ordered HgSe$_{0.8}$Te$_{0.2}$ in R3m by PBEsol -> V/N 30 Å³/atom
Mn$_{6}$Fe$_{3}$Co$_{2}$Ni in Cm by PET-OMAD-S (machine-learned potential) -> V/N 10 Å³/atom
AsS$_{2}$ in P$\bar{3}$m1 by PBEsol -> V/N 20 Å³/atom
OsTeSe in P2/m by SCAN+rVV10 -> V/N 21 Å³/atom
LaCoO3 in Imma, at 3 GPa by SOGGA -> V/N 11 Å³/atom; vs measured: LaCoO3 (Pm-3m) at ambient pressure: volume = 11.15 Å³/atom (diffraction)
GaB3N4 in Imm2 by rev-vdW-DF2 -> V/N 10 Å³/atom
Y$_{3}$CuO in P4/mbm by LDA -> V/N 19 Å³/atom
In2Ga2N2AsSb in C2 by r2SCAN -> V/N 20 Å³/atom
Hf3TiO8 in Pmmm by PET-OMAD-S (machine-learned potential) -> V/N 10 Å³/atom
C$_{2}$As$_{2}$F$_{12}$N$_{2}$Te$_{4}$ in P2$_{1}$/c, P = 2 GPa by r2SCAN+D3(BJ) -> V/N 17 Å³/atom
CaCu$_{2}$Sn$_{2}$ in Cmcm by r2SCAN -> V/N 21 Å³/atom
Ga2Se2Te in R3m by r2SCAN+rVV10 -> V/N 24 Å³/atom; vs measured: Ga2Se2Te (I41md): volume = 28.26 Å³/atom (diffraction)
LaIrSi in P213, at 2 GPa by PET-OMat-S (machine-learned potential) -> V/N 22 Å³/atom; vs measured: LaIrSi (P213) at ambient pressure: volume = 21.47 Å³/atom (diffraction)
Ta6SiC2 in P-6 by r2SCAN -> V/N 14 Å³/atom
TlKIn2O2 in Cm, at 6 GPa by r2SCAN -> V/N 19 Å³/atom
cinnabar CdTe in P3121 by r2SCAN -> V/N 31 Å³/atom; vs measured: CdTe (F-43m): volume = 34.01 Å³/atom (diffraction)